First-principles data

MgO3Zn2 (space group #119), under biaxial strain of -1% in the (001) plane | DFT-LDA | cell volume per atom: 11 Å3/atom
LaCu2Zn2 (space group I4/mmm), +2% biaxial strain in the (110) plane | BEEF-vdW | cell volume per atom: 19 Å3/atom
Ti2RhPtAl2 (space group P-6m2) | SevenNet-l3i5 (machine-learned potential) | cell volume per atom: 15 Å3/atom
Ge4IrPd (space group #123) | MACE-MPA-0 (machine-learned potential) | cell volume per atom: 18 Å3/atom
Ta2MoPd (space group Fm-3m) | MS2 | cell volume per atom: 16 Å3/atom
Br5ClCs2Pb (space group #107) | DFT (PBEsol) | cell volume per atom: 35 Å3/atom
ordered Si1.5Sn0.5O3 (space group #166) | DFT (r2SCAN) | cell volume per atom: 11 Å3/atom
FeSb2 (space group #140) | AM05 | cell volume per atom: 19 Å3/atom [lab value: FeSb2 (Pnnm): volume = 20.32 Å³/atom (diffraction)]